Computed values

Pb2InI5 (space group I4/mcm) by r2SCAN+rVV10, averaged at 300 K => average effective mass of holes 0.85 m0
SrHgTl2 (space group P4/mmm) by r²SCAN => flat-surface solar absorptance 16 %, −ε1/ε2 at 532 nm 3.24, optical reflectance for 532 nm light 86 %, visible light transmittance of a film 10 nm thick 42 %, reflectance difference between polarizations at 532 nm 3 points
Li2Rh3AgBi3 (space group P63/mcm) by r2SCAN+rVV10 => formation energy per atom -0.22 eV per atom
H-phase Ti2AlN by r2SCAN+rVV10 => volumetric mass density 4.37 g/cc, cohesive energy (E_coh) 5.92 eV per atom, D(EF) 0.463 per eV per atom [measured: density = 4.3 g/cm³]
Cs2AgScF6 (space group No. 225) by HSE06 => calculated minimum direct energy gap 5.97 eV
KNbO3 (space group No. 62) by GGA-PBEsol => calculated VBM–CBM gap 1.84 eV
CaCo2Si2 (space group No. 139) by r²SCAN => ρph(300 K) along the best-conducting direction (r2SCAN) 8.44 μΩ·cm, ρ_max/ρ_min over crystal directions in r2SCAN 1.68, phonon-limited resistivity at 77 K from the Ziman formula (r2SCAN) 1.06 μΩ·cm, phonon-limited (1/ρ)(dρ/dT) at T = 300 K from r2SCAN 0.41 % per K, Drude relaxation time at 300 K 24.9 fs, ħω_p (r²SCAN) 4.12 eV
MgZrSe2 (space group No. 194) by r²SCAN => magnetic moment 0.00 Bohr magnetons per atom
Sr(N3)2 (space group No. 139) by r²SCAN => volumetric mass density 2.58 g/cc, cohesive energy (E_coh) 4.55 eV per atom [measured: Sr(N3)2 (Fddd): density = 2.73 g/cm³]
NaCuO (space group No. 139) by r²SCAN (remark: without LO-TO splitting) => top zone-centre optical mode 606 1/cm
Ba8CaTe3O18 (space group No. 15) by r²SCAN => magnetic moment 0.00 Bohr magnetons per atom
Li2YF5 (space group No. 59) by LDA => formation energy per atom -3.75 eV per atom
Th2O2NF (space group No. 59) by r²SCAN => formation energy per atom -3.63 eV per atom
MgPt2Sn2 (space group P-4m2) by GGA-PBEsol => magnetic moment 0.00 Bohr magnetons per atom
SrZn2P2 (space group P-3m1) by HSE06 => calculated VBM–CBM gap 1.46 eV [measured: band gap = 1.7 eV (powder, diffuse reflectance)]
NaAu3Te2 (space group No. 166) by r²SCAN => volumetric mass density 7.47 g/cc, ΔE vs. competing phases 58 meV/atom, cohesive energy (E_coh) 2.94 eV per atom
RbSbTeO6 (space group No. 149), temperature: 300 by Boltzmann equation in PET-MAD, on a structure that the potential relaxed and DFT didn't => mean LTC at 300 K (phonon Boltzmann equation, machine-learned force field) 6.60 W/mK, lattice thermal conductivity along the most conductive direction at 300 K from the Boltzmann transport equation with a machine-learned potential 9.24 W/mK, lowest principal lattice thermal conductivity (LTC) at 300 K from a phonon BTE calculation with a machine learning potential (MLP) 1.32 W/mK, lattice thermal conductivity anisotropy ratio κ_max/κ_min at 300 K (BTE, machine-learned potential) 7.01, isotropic average of κl at 300 K in the absence of isotopic disorder (MLFF-based Boltzmann transport calculation) 6.71 W/mK, average phonon linewidth as a percentage of frequency at 300 K from a BTE calculation with a machine learning potential (MLP) 1.0 %
2H-WS2 by r2SCAN+D4 => calculated Kane energy at the minimum direct band gap 4.00 eV, calculated energy of the absorption threshold above the fundamental gap 0.71 eV
AlB2-type ScB2 (space group P6/mmm) by r²SCAN => volumetric mass density 3.66 g/cc, D(EF) 0.28 per eV per atom [measured: density = 3.67 g/cm³ (hexagonal)]
TeSe (space group No. 3) by optB86b-vdW => magnetic moment 0.00 Bohr magnetons per atom
BaHf2S4 (space group P2/m) by r²SCAN => magnetic moment 0.00 Bohr magnetons per atom
Ir2ZnAl (space group No. 123), element: Zn by PBEsol, harmonic => DFT-PBEsol per-axis ⟨u²⟩^(1/2) of Zn at T = 298 K 0.066 Å
BiPO4 (space group No. 11) by HSE06 => calculated VBM–CBM gap 5.23 eV [measured: optical gap = 4.2 eV (from a Tauc plot for an indirect gap, at an unstated temperature, by diffuse reflectance, on a powder)]
CsNbMoN4 (space group No. 173) by r²SCAN => formation energy per atom -0.73 eV per atom